LDA gives trigonal InGeS3 in P-31m, trigonal a volume of 21 Å3/atom.

CHGNet 0.3.0 (machine-learned potential) gives Lu2AsBi in R-3m a volume of 26 Å3/atom.

revTPSS predicts that D022 Al3Nb (-0.5% uniaxial strain along [100]) has a volume of 16 Å3/atom.

r2SCAN gives rhombohedral Ag3K3Sb2 in R-3m, rhombohedral a volume of 31 Å3/atom.

r2SCAN gives monoclinic Mg4Cd2S5O in Cm, monoclinic a volume of 21 Å3/atom.

r2SCAN+rVV10 predicts that cubic SnInNb6 in Pm-3, cubic (-1% uniaxial strain along [001]) has a volume of 18 Å3/atom.

r2SCAN gives orthorhombic ZnRh2Mo in Pmmm, orthorhombic a volume of 14 Å3/atom.

rVV10 predicts that orthorhombic CuTe has a volume of 24 Å3/atom. In experiments on it, the volume is 21.37 Å³/atom (diffraction).

HSE06+D3(BJ) predicts that monoclinic Bi2MgF8 in C2/m, monoclinic has a volume of 14 Å3/atom.

HSE06+D3(BJ) predicts that monoclinic TiZrSe4 in P2/m, monoclinic has a volume of 22 Å3/atom. Experiment gives it a volume of 23.13 Å³/atom (diffraction).

optB88-vdW gives orthorhombic SrO2 in Immm, orthorhombic (at 2.5 GPa) a volume of 15 Å3/atom. In the lab, SrO2 (I4/mmm) at ambient pressure shows a volume of 13.76 Å³/atom (diffraction).

PBEsol gives SrCa2LaNi in P4/mmm (-1.5% biaxial strain in the (100) plane) a volume of 34 Å3/atom.

r2SCAN+rVV10 gives tetragonal RhMnBaP2 in I-4m2, tetragonal a volume of 19 Å3/atom.

HSE06 predicts that orthorhombic ZnAuCsTe2 in Cmme, orthorhombic has a volume of 36 Å3/atom.

PET-OMat-S (machine-learned potential) gives rhombohedral CuPt3Sr2 in R-3m, rhombohedral a volume of 20 Å3/atom.

HSE06 predicts that Mo2GaC MAX phase in P63/mmc has a volume of 13 Å3/atom.

optB88-vdW predicts that tetragonal RhIr2V in P4/mmm, tetragonal (+1% biaxial strain in the (110) plane) has a volume of 14 Å3/atom.

rVV10 gives BiGa3Te6 in R3m a volume of 30 Å3/atom.

PBEsol predicts that tetragonal Al2PtNb in P4/mmm, tetragonal has a volume of 15 Å3/atom.

SCAN+rVV10 gives orthorhombic CdBeSSe in Pmc2_1, orthorhombic a volume of 21 Å3/atom.

PBEsol gives orthorhombic ZnCd3O4 in Cmmm, orthorhombic a volume of 12 Å3/atom.

r2SCAN+rVV10 gives trigonal Ga2Pt3Mn in P-3m1, trigonal (remark: not the ground state) a volume of 15 Å3/atom.

AM05 gives monoclinic Sn3Zn2O8 in C2/m, monoclinic a volume of 12 Å3/atom.

PBEsol predicts that hexagonal InZr5 in P-62m, hexagonal has a volume of 22 Å3/atom.

mBEEF predicts that orthorhombic AuW in Cmme, orthorhombic has a volume of 16 Å3/atom.

EAM (force field) predicts that hexagonal CuAgZr in P-6m2, hexagonal has a volume of 17 Å3/atom.

HSEsol predicts that tetragonal ZnHf4Mg in P4/mmm, tetragonal has a volume of 21 Å3/atom.

r2SCAN predicts that orthorhombic ZnHg2CdTe2S2 in Amm2, orthorhombic has a volume of 29 Å3/atom.

SevenNet-0 (machine-learned potential) predicts that tetragonal ZnAl3Ca in I4mm, tetragonal has a volume of 20 Å3/atom.

PBEsol gives monoclinic ZnCd5Te2S2Se2 in Cm, monoclinic a volume of 28 Å3/atom.

HSE06 gives monoclinic Zn2Rb2OSeS in Cm, monoclinic a volume of 24 Å3/atom.

PET-OMat-S (machine-learned potential) gives orthorhombic Pd2MgO3 in Immm, orthorhombic a volume of 11 Å3/atom.